Computed values

With PBEsol, we obtain for the (11-20) face of trigonal AgIn (P3m1, No. 156) (slab thickness = 7.8 Å) (remark: doubtful) a density of states within about 0.2 eV of the Fermi level of 0.342 states/eV per atom.
Calculations on a neutral Mn vacancy defect (VMn) in CsCl-type HgMn (calculated in a cell of 32 atoms) with PBE yield a density of states within about 0.4 eV of the Fermi level of 0.630 states/eV per atom, a spin polarisation near the Fermi level of -2.20 %, a net spin moment of the cell of 4.184 μB and a largest spin moment on one atom of 3.980 μB.
Measurements on InP (P63mc) find a band gap of 1.42 eV (nanostructure, 300 K, photoluminescence). With PBE, we obtain for wurtzite InP a calculated band gap of 0.7 eV.
Calculations on monoclinic CrF4Li (P2/m, No. 10) with HSEsol yield a calculated band gap of 5.0 eV.
Calculations on the (11-20) surface of AlB2-type MgB2 (P6/mmm) (10.6 Å film) with SevenNet-0 (machine-learned potential) yield a surface energy of 2.2 J/m2.
With PBE+D3, we obtain for Si-site Ga (GaSi) (site 2 of 2) in monoclinic Ge2N8Si3Sn (C2, No. 5) (1 of 6 replaced) (remark: doubtful: it includes the strain energy of another functional's geometry) a substitution energy of 2.9 eV.
Calculations on the (010) face of orthorhombic CoFeNi (Imm2, No. 44) (slab thickness = 7.0 Å) with LDA yield a surface energy of 3.1 J/m2.
With AM05, we obtain for monoclinic ordered W0.5Mo0.5N (Cm, No. 8) a density of states within about 0.4 eV of the Fermi level of 0.455 states/eV per atom.